Computed values

crystal; symmetry; system; theory; remark; mean atomic volume [Å3/atom]; measured
Zr2Pt2PbSi; R3m; -; PET-OMat-S (machine-learned potential); -; 21.0; -
ordered SnS0.2Se0.4Te0.4; R3m; -; DFT-r2SCAN; -; 29.1; -
Sc2CH2; P-3m1; (0001) in-plane biaxial strain of +0.5%; DFT-HSE06; -; 10.8; -
CdHg2STe2; C222; -; SOGGA; -; 27.3; -
BiSbSTe2; Cm; +1% uniaxial strain along [010]; PET-OMAD-S+D3(BJ) (machine-learned potential); -; 28.0; -
Ta3N2; R-3c; -; DFT-PBEsol; -; 12.1; -
Ti7NbC4; R3m; -; r²SCAN+SOC; -; 13.5; -
LiMgPdSn; F-43m; -; OFR2; -; 16.6; volume 16.54 Å³/atom (diffraction)
WCo3Al2; P4/mmm; +0.75% biaxial strain in the (001) plane; DFT-HSE06; -; 11.7; -
ordered NaAl0.5Ga0.5S2; I-42m; -; DFT-r2SCAN; -; 20.0; -
ordered Ba0.5Ca0.5SbN; P-4m2; -; DFT-PBEsol; -; 21.3; -
Mg4GeSe4S; Cm; -; DFT-r2SCAN; -; 20.4; -
SrGeNb2O8; C2/m; -; mBEEF; -; 15.4; -
RaAlInBr6; R3; -; rVV10; -; 37.4; -
SrAlPt2Sn; I-4m2; -; DFT-PBEsol; -; 21.2; -
ordered Al0.25Ga0.75OF; P3m1; -; rVV10; -; 11.8; -
NaO3; P21; at 5 GPa; DFT-HSE06; doubtful: the cell's symmetry or starting geometry may have kept it from a lower structure; 11.4; NaO3 (Imm2) at ambient pressure: volume 13.33 Å³/atom (diffraction)
Ca2Pt3Sb; R-3m; -; r²SCAN+D3(BJ); -; 19.5; -
Cu3AsS4; I-42m; +3% uniaxial strain along [100]; DFT-PBEsol; -; 17.9; unstrained Cu3AsS4 (Pmn21): volume 18.37 Å³/atom (diffraction)
B2 CoAl; Pm-3m; -; r²SCAN+rVV10; -; 11.2; -
ScCl3; Pm-3m; -; PET-MAD-S 1.6 (machine-learned potential); -; 30.8; ScCl3 (R-3): volume 26.11 Å³/atom (293 K, diffraction)
Ca2GeTe2F2; P-4m2; -; SCAN+rVV10; -; 23.2; -
CdZrZn2; P4/mmm; -; r²SCAN+SOC; -; 17.9; -
HfNb2N; P4/nmm; -; HSE12s; -; 15.0; -